Simulation summary

## KNb3O8 (potassium niobium oxide) (Cmcm)
r²SCAN+D4 results
remark: the highest of several in any direction
LO phonon at Γ: 1005 cm⁻¹

## C15 SmRh2
revTPSS results
formation energy: -0.65 eV per atom
experiment: formation enthalpy -197 kJ/mol, or -0.679 eV per atom (by direct synthesis calorimetry)

## Ba6SbB3S12 (P21/c), using the r2SCAN-rVV10 relaxed structure
r²SCAN0 results
calculated band gap: 4.26 eV

## CuHg(SeO3)2 (P21/c)
rVV10 results
lattice constant a: 7.744 Å
lattice constant b: 10.482 Å
lattice constant c: 7.465 Å
cell angle β: 94.00 degrees

## Ba3P3O10Cl (Pca21), using the r²SCAN-relaxed structure
r²SCAN0 results
calculated band gap: 8.12 eV

## K2Sn2S5 (potassium tin sulfide) (C2/c)
PBEsol results
lattice constant a: 11.041 Å
lattice constant b: 7.800 Å
lattice constant c: 11.514 Å
cell angle β: 107.89 degrees

## Re4Si7 (rhenium silicide) (Cm), using the r²SCAN-relaxed structure
mTASK results
calculated band gap: 0.13 eV
experiment: ReSi1.75 (alloy, triclinic, P1): band gap 0.15 eV (298 K, indirect, optical measurements)

## chalcopyrite CuGaS2 (I-42d)
vdW-DF3-opt2 results
calculated least direct gap: 0.70 eV
experiment: band gap 2.38 eV (chalcopyrite, 298 K)